First-principles data

* ordered Cd0.75Hg0.25S0.75Se0.25 (P3m1): SevenNet-0 (machine-learned potential) bulk modulus 48 GPa
* Cl2LuO2Sc (P4mm): SevenNet-l3i5+D3(BJ) (machine-learned potential) (remark: doubtful: it relaxed to a cell whose proportions differ from the given one's by over 8%) bulk modulus 72 GPa
* CPbSc3 (Pm-3m): DFT (PBEsol) bulk modulus 106 GPa
* ordered Sc0.6In0.4N (I4/mmm): DFT (PBE) bulk modulus 181 GPa
* clausthalite (lead(II) selenide): DFT (r2SCAN) bulk modulus 52 GPa [experiment: bulk modulus 54.1 GPa (298 K)]
* bismuth(III) telluride (Bi2Te3) (R-3m): GFN1-xTB (tight binding) bulk modulus 68 GPa [experiment: bulk modulus 37.4 GPa (at room temperature)]
* ordered GaP0.5As0.25Sb0.25 (R3m): DFT (PBE) bulk modulus 61 GPa
* MoSn2 (I4/mmm): MACE-MPA-0 (machine-learned potential) bulk modulus 100 GPa
* LaCeAl2Sn2 (P-6m2): PET-OMat-S (machine-learned potential) bulk modulus 56 GPa
* Hf2N2S (P-3m1): SevenNet-0 (machine-learned potential) bulk modulus 160 GPa
* AlLiNi4Se8 (F-43m): SevenNet-l3i5 (machine-learned potential) bulk modulus 71 GPa
* ordered GaP0.375As0.25Sb0.375 (P3m1): PET-MAD-S 1.6 (machine-learned potential) bulk modulus 62 GPa